tetragonal SrOs2As2 (I4/mmm, no. 139) | DFT-r2SCAN | magnetic moment per atom 0.00 μB per atom
triclinic Cs4NiO5 (P-1, no. 2) | r2SCAN+U | mass per unit volume 4.54 g cm⁻³ | signed distance to the hull of all other phases (positive above) 34 meV per atom
monoclinic BaCu2Cl6 (P21, no. 4) | r2SCAN+rVV10 | cell volume per atom 26.3 Å³ per atom
tetragonal calcium stannate (I4/mcm, no. 140) | DFT-HSE06 | formation enthalpy -2.23 eV per atom
hexagonal ReCoB (P-62m, no. 189) | DFT-r2SCAN | cell volume per atom 9.9 Å³ per atom; vs measured: ReCoB (Pnma): volume 9.94 Å³/atom (diffraction)
hexagonal ThCoGa (P-62m, no. 189), no spin | DFT-r2SCAN | formation enthalpy -0.44 eV per atom
monoclinic Li2SrAs2 (P21/m, no. 11) | HSEsol | magnetic moment per atom 0.00 μB per atom
monoclinic BeClF (Cc, no. 9) | DD-r2SCANH | calculated band gap 10.44 eV
tetragonal KOs2P2 (I4/mmm, no. 139) | r2SCAN+rVV10 | mass per unit volume 8.08 g cm⁻³ | signed distance to the hull of all other phases (positive above) 7 meV per atom | cohesion energy 5.46 eV per atom | Fermi-level density of states 0.40 per eV per atom
GdScS3 (Pnma) | DFT-r2SCAN | formation enthalpy -2.29 eV per atom
monoclinic ruthenium tetraphosphide, start: r²SCAN | GW (G₀W₀@r2SCAN) | calculated band gap 1.28 eV; vs measured: band gap 0.38 eV (r, CdP4 type, powder, 300 to 500 K, thermal gap, twice the resistivity activation energy, resistivity vs temperature)
monoclinic NaSrBiO3 (Cc, no. 9) | r2SCAN+rVV10 | formation enthalpy -2.03 eV per atom